Task: estimate the PBEsol result for TaGe2 (I4/mmm) (+3% uniaxial strain along [100]) (remark: without LO-TO splitting).
Answer: highest phonon wavenumber at q = 0 (without LO–TO splitting) 226 cm-1

Task: estimate the PW91 result for a two-dimensional structure of MoS4W.
Answer: calculated bandgap energy 1.71 eV

Q: What does PBE give for cubic SrHfO3 (Pm-3m) (at 4 GPa)?
A: The lattice constant a is 4.107 Å, the volumetric mass density is 7.532 g/cc, the average nearest-neighbor distance is 2.223 Å, the shortest bond length from Hf to its first coordination sphere is 2.053 Å, the maximum first-shell Hf–neighbour separation r_max is 2.053 Å and the (V − V0)/V0 is -2.304 %.
Experimentally, SrHfO3 (perovskite) at ambient pressure has a density of 7.74 g/cm³ (from unit-cell volume). Experimentally, SrHfO3 (perovskite, Pm-3m) at ambient pressure has a = 4.08 Å (cubic perovskite cell).

Q: What does PBE give for Al2PAs (R3m)?
A: The stiffness matrix element C13 is 37.62 GPa, the stiffness matrix element C33 is 148.8 GPa, the stiffness matrix element C44 is 38.11 GPa, the Poisson's ratio (Voigt–Reuss–Hill average) is 0.258, the theoretical Vickers hardness (Hv, empirical model) is 6.509 GPa and the longitudinal acoustic velocity (polycrystalline average) is 6.650 km s⁻¹.

Task: estimate the PBEsol result for AlN3ScY (P3m1) (remark: doubtful: the gap is so narrow that the bands may be inverted).
Answer: mh* (harmonic average over directions) 0.421 m0

Q: What does revTPSS give for SSb2Te2 (Cm) (at 6 GPa) (remark: doubtful: the gap is so narrow that the bands may be crossed or inverted)?
A: The calculated minimum direct band gap is 0.084 eV.

Task: estimate the PBEsol result for Ba2Br3Fe4P3 (Amm2) (-1.5% uniaxial strain along [100]).
Answer: V/N 22.0 A^3/atom

Task: estimate the GLLB-SC result for chalcopyrite MgP2Sn.
Answer: CBM effective mass 0.19 m0

Q: What does PBE give for Cr2Fe2TiZr (Amm2) (-3% biaxial strain in the (010) plane, other dimensions held)?
A: The magnetic moment is 0.23 Bohr magnetons per atom.

Q: What does PET-OMat-S (machine-learned potential) give for CuInNi2 (Amm2)?
A: The G_VRH is 47.64 GPa and the Young's modulus (Voigt–Reuss–Hill average) is 128.4 GPa.

Q: What does PBEsol give for CoMnPb2Y2 (P-4m2)?
A: The formation energy from the elements is -0.19 eV/atom.

Q: What does LDA+U give for a two-dimensional structure of CdCl4Zn (remark: doubtful)?
A: The mh* (harmonic average over directions) is 0.936 m0.

Task: estimate the PBEsol result for a two-dimensional structure of GaIn3S4 (remark: doubtful).
Answer: mh* (harmonic average over directions) 3.947 m0

Task: estimate the optB86b-vdW result for a two-dimensional structure of MoSe4W (+1.6% biaxial strain in its plane).
Answer: VBM depth below vacuum 5.49 eV

Task: estimate the PET-OMAD-S (machine-learned potential) result for I5La3Si (P-1).
Answer: V/N 39.1 A^3/atom

Task: estimate the PBE result for FeSe (Fm-3m) (remark: not the ground state).
Answer: V/N 17.1 A^3/atom
In experiments on FeSe (P4/nmm), the volume is 19.65 Å³/atom (293 K, diffraction).